Simulation summary

[AM05] Sr₂SnFeO₆ [Fm3̄m]: net spin moment = 0.39 μ_B/atom
[LAK] HfVMn [Imma], -2% uniaxial strain along [001]: theoretical energy band gap = 0.00 eV
[rev-vdW-DF2] SrAl₂Te₄ [I422], on the lattice of BaAl2Te4 (remark: without LO-TO splitting): highest phonon wavenumber at q = 0 (without LO–TO splitting) = 340 cm⁻¹
[PET-OMat-S (machine-learned potential)] ZrVTe₈ [P422]: average volume per atom = 30.9 Å³/atom
[SevenNet-l3i5 (machine-learned potential)] Pb₂GaSbO₆ [P4/mmm], +1.5% uniaxial strain along [110]: average volume per atom = 13.1 Å³/atom
[PET-OMAD-S (machine-learned potential)] Ti8Si7Ge [P2/m], +2.4% uniaxial strain along [100]: average volume per atom = 14.4 Å³/atom
[GW (G0W0@PBE)] stishovite (SiO₂), at 3 GPa: theoretical direct band gap = 7.965 eV; vs measured: SiO2 (P42/mnm) at ambient pressure: optical gap 8.75 eV (single crystal, 290 K, optical absorption threshold)
[vdW-DF-C09] Fe₃Co₄PtPd₄ [Pmm2], on the lattice of Fe3Co4PtNi4: mean density of states in a window of roughly ±0.4 eV centred on E_F = 0.857 states/eV per atom, DOS spin polarization near E_F = -23.49 %, maximum atom-resolved spin moment = 2.757 Bohr magnetons